First-principles data

MACE-MPA-0 (machine-learned potential) gives In2SnAs (P63/mmc) a bulk modulus K of 44 GPa.
hybrid DFT (HSE06) gives AuCuP2Sr2 (P-6m2) (in the unit cell of Sr2NiCuP2) a bulk modulus K of 105 GPa.
PET-OMat-S (machine-learned potential) predicts that CoFe2NiTi (P4mm) has a bulk modulus K of 147 GPa.
SevenNet-l3i5 (machine-learned potential) gives Cu6LuN8 (Fm-3m) a bulk modulus K of 139 GPa.
PET-MAD-S 1.6 (machine-learned potential) predicts that AsPSi2 (Amm2) has a bulk modulus K of 90 GPa.
hybrid DFT (HSE06) predicts that HfN2V2 (Immm) has a bulk modulus K of 253 GPa.
vdW-DF predicts that ZnHfO3 (R3c) has a bulk modulus K of 166 GPa.
r²SCAN+D3(BJ) gives In3SSe2 (P3m1) (at 3 GPa) a bulk modulus K of 49 GPa.
hybrid DFT (HSE06) predicts that VNi (P4/mmm) has a bulk modulus K of 229 GPa.
MACE-MPA-0 (machine-learned potential) predicts that AgAlCo2Te4 (I-42m) (remark: not the ground state; doubtful: the cell is unstable against strain in DFT) has a bulk modulus K of 44 GPa.
MACE-MPA-0 (machine-learned potential) gives Co7CuNb3Ti (R3m) a bulk modulus K of 209 GPa.
DFT-PBEsol predicts that CdSSbSc (R3m) has a bulk modulus K of 45 GPa.
PET-OMat-S (machine-learned potential) gives GaPt2Pu2 (P4/mbm) (remark: not the ground state) a bulk modulus K of 96 GPa.
PET-OMat-S (machine-learned potential) gives AgAlSTe (I212121) a bulk modulus K of 44 GPa.
rev-vdW-DF2 gives AlGeS3 (P-31m) (in the unit cell of InGeS3) (remark: doubtful: a control may not isolate what it is meant to, or may not be quite as described) a bulk modulus K of 19 GPa.
DFT (r2SCAN) gives C3Ta4 (R-3m) (in the unit cell of Hf4C3) a bulk modulus K of 138 GPa.
DFT (LDA) predicts that BiPTi2 (P63/mmc) has a bulk modulus K of 124 GPa.
hybrid DFT (HSE06) predicts that Cr3Sn (Pm-3n) has a bulk modulus K of 231 GPa.
vdW-DF-C09 gives F6LiRbTi (P312) a bulk modulus K of 32 GPa.
SevenNet-0 (machine-learned potential) predicts that In5LiS4Se4 (P-42m) has a bulk modulus K of 22 GPa.
DFT (r2SCAN) gives B3Cr (R-3m) (in the unit cell of MoB3) a bulk modulus K of 140 GPa.
N12 predicts that Ca4HgPb2 (R-3m) has a bulk modulus K of 31 GPa.
DFT (LDA) gives CdHg4Te5 (I-4) a bulk modulus K of 56 GPa.
PET-OMAD-S (machine-learned potential) gives CdPb3S3Se (R3m) a bulk modulus K of 57 GPa.
DFT-PBEsol predicts that C2SiTi (P63mc) has a bulk modulus K of 186 GPa.
DFT-PBEsol gives LaC2 (C2/m) a bulk modulus K of 96 GPa. In the lab, LaC2 (tetragonal CaC2-type, I4/mmm) shows a bulk modulus of 76.3 GPa (300 K, synchrotron powder XRD in diamond anvil cell).
vdW-DF-cx gives AgIrS2 (P-3m1) a bulk modulus K of 111 GPa.
PET-OMat-S (machine-learned potential) predicts that Fe3Mn2Ni3Pt2 (P4/mmm) (remark: not the ground state) has a bulk modulus K of 172 GPa.
PET-OMat-S (machine-learned potential) gives CdMg5Te6 (P3m1) a bulk modulus K of 32 GPa.
DFT (r2SCAN) predicts that HfCdGa2 (P4/mmm) has a bulk modulus K of 107 GPa.
PET-OMAD-S (machine-learned potential) gives CuRuZn2 (R-3m) a bulk modulus K of 162 GPa.
DFT-PBEsol predicts that CaO4Pb3 (Cmmm) has a bulk modulus K of 103 GPa.